Computed values

With AM05, we obtain for Hf2Zr2H7O (Cmm2) (1 + 1 superlattice) (remark: doubtful: it includes the strain energy of another functional's geometry) a heat of formation of -0.95 eV per atom.

With DFT-PBE, we obtain for KNaLi2Cl2I2 (R3m) (2 + 2 superlattice) a heat of formation of -1.57 eV per atom.

When CoPt (P4/mmm) is measured, the formation enthalpy is -25 kJ/mol (thermochemical compilation). With PET-OMat-S (machine-learned potential), we obtain for CoPt (P4/nmm) (4 + 4 superlattice) a heat of formation of 0.00 eV per atom.

With DFT-PBEsol, we obtain for AlGaCO (R3m) (4 + 4 superlattice) a heat of formation of -0.78 eV per atom.

With DFT-PBE, we obtain for FeRuCo2Ni2 (Pc) (2 + 2 superlattice) a heat of formation of 0.09 eV per atom.

Experiment gives PbTiO3 (P4mm) a formation enthalpy of -1198.7 kJ/mol (macedonite, 298.15 K). With DFT-PBE, we obtain for tetragonal PbTiO3 (P4mm) a heat of formation of -2.34 eV per atom.

With DFT-PBEsol, we obtain for In2IBr (C2/m) (2 + 2 superlattice) a heat of formation of -0.66 eV per atom.

With PET-MAD-S 1.6 (machine-learned potential), we obtain for MgInNb6 (Pm-3) (1 + 1 superlattice) a heat of formation of 0.10 eV per atom.